* ZnBeTe$_2$ (P3m1): GGA-PBEsol compression modulus 54 GPa
* InAs (Pa$\bar{3}$): PET-OMAD-S (machine-learned potential) compression modulus 53 GPa [experimental value: InAs (zincblende, F-43m): bulk modulus 60 GPa]
* GaY$_5$N$_6$ (P$\bar{6}$m2): MACE-MPA-0+D3(BJ) (machine-learned potential) compression modulus 117 GPa
* Al4PAsSb2 (I-4): LDA compression modulus 68 GPa
* BaSrZr2O6 (Pmm2): GGA-PBEsol compression modulus 154 GPa
* delafossite GaCuO$_2$ (R$\bar{3}$m): AM05 compression modulus 162 GPa [experimental value: bulk modulus 202 GPa (delafossite, powder)]
* bcc V: LDA compression modulus 210 GPa [experimental value: bulk modulus 158 GPa]
* WZnO$_4$ (F$\bar{4}$3m), in the ZnTeO$_4$ lattice: GGA-PBEsol compression modulus 62 GPa [experimental value: WZnO4 (wolframite, P2/c): bulk modulus 145 GPa (powder, high-pressure x-ray diffraction)]
* CuPt$_4$Ta$_2$Ti$_3$ (P4mm): MACE-MPA-0 (machine-learned potential) compression modulus 196 GPa
* TiSiO$_4$ (Cmmm): GGA-PBEsol compression modulus 256 GPa
* CuPt-ordered GaAlAs2 (R3m): GGA-PBE compression modulus 64 GPa
* ZnMgO$_2$ (P3m1): GGA-PBE compression modulus 121 GPa
* alpha-quartz GeO2 (P3221): GGA-PBEsol compression modulus 38 GPa [experimental value: bulk modulus 35 GPa (quartz)]
* Hg$_2$SeS (P$\bar{4}$m2): GGA-PBEsol compression modulus 56 GPa
* YScN2 (P4/mmm): GGA-PBEsol compression modulus 187 GPa
* NiPdPt$_2$Si$_4$ (Pm): PET-OMat-S (machine-learned potential) compression modulus 162 GPa
* Na3AsSe4 (I-43m): GGA-PBEsol compression modulus 23 GPa
* GeC3 (P-4m2): GFN1-xTB (tight binding) compression modulus 291 GPa
* AlGa$_5$N$_6$ (Cm): GFN1-xTB (tight binding) compression modulus 98 GPa
* NbTa$_2$CN$_2$ (Pm): MACE-MPA-0 (machine-learned potential) compression modulus 271 GPa
* CoPtAl5 (Cm): EAM (force field) compression modulus 107 GPa
* Bi$_2$AlIn (R3m): PET-MAD-S 1.6 (machine-learned potential) compression modulus 41 GPa
* Ni4Si3Ge (Pm): MACE-MPA-0 (machine-learned potential) compression modulus 157 GPa
* Ta$_2$ZrN$_3$ (I4/mmm): GGA-PBE compression modulus 299 GPa